DFT results

trigonal GeI2La2 (space group No. 164) by r2SCAN+rVV10 → volume 37.7 Å³/atom [experimental value: volume 37.29 Å³/atom (diffraction)]
S (space group R-3) by derived from diffusion Monte Carlo on cohesion (with LDA's fixed nodes, against r2SCAN+rVV10) → decrease in cohesive energy E_coh with diffusion Monte Carlo (DMC) 0.21 eV/atom
orthorhombic HMo2N (space group No. 74) by DFT (r2SCAN) → B_0 308 GPa
orthorhombic K2NiMn2S4 (potassium nickel manganese sulfide) (space group No. 21) by DFT (r2SCAN) → calculated density 3.07 g cm⁻³, ΔE vs. competing phases 60 meV/atom, cohesive energy per atom 3.83 eV/atom
monoclinic ordered Ge0.5Si0.5H3Br (space group No. 7) by r2SCAN+D4 → ΔE vs. competing phases 50 meV/atom
Bi2Th3O7Se2 (space group P-3m1) by r2SCAN+rVV10, harmonic → min. optical phonon freq. at Γ (DFT-r2SCAN, neg. if imag.) 18 cm-1, max. phonon frequency at q = 0 (r2SCAN, without NAC) 575 cm-1, lowest cell-doubling phonon frequency (r2SCAN, negative if imaginary) 6 cm-1, frequency of the most unstable phonon mode from r2SCAN (negative, or 0 if all modes are stable) 0 cm-1, highest phonon frequency calculated with r2SCAN 591 cm-1, r²SCAN mean phonon frequency 244 cm-1
orthorhombic K2Mn3O4 (potassium manganese oxide) (space group No. 72) by r2SCAN+rVV10 → ΔE_f -1.80 eV/atom
Ag4Fe5O10 (space group P-1) by r2SCAN+U → ΔE_f -1.15 eV/atom
cubic IrPTe (space group No. 198) by hybrid DFT (HSE06) → calculated lowest direct bandgap 2.23 eV
orthorhombic N8Na4Si5 (space group No. 32) by DFT (r2SCAN) → net magnetization 0.00 μB/atom
KYbSi2O6 (space group C2/c) by DFT-PBEsol → f-electron excitation energy to the unoccupied bands in the Hubbard-I approximation 8.0 eV
Cr2SiB2 (space group P63/mmc) by DFT (r2SCAN) → calculated density 5.24 g cm⁻³, ΔE vs. competing phases 232 meV/atom, cohesive energy per atom 4.93 eV/atom, DOS at E_F 0.27 per eV per atom
colquiriite-type CaCoF6Li by DFT (r2SCAN) → volume 11.6 Å³/atom
orthorhombic Cs3Er2Sb3 (cesium erbium antimonide) (space group No. 63) by DFT (r2SCAN) → calculated density 5.16 g cm⁻³, ΔE vs. competing phases 108 meV/atom
rhombohedral Sr-Pd-Al compound Sr2Pd9Al8 (space group No. 166) by DFT-PBE → net magnetization 0.00 μB/atom
rhombohedral Sr3CaHfO6 (strontium calcium hafnium oxide) (space group No. 167) by DFT (r2SCAN) → calculated energy gap 4.46 eV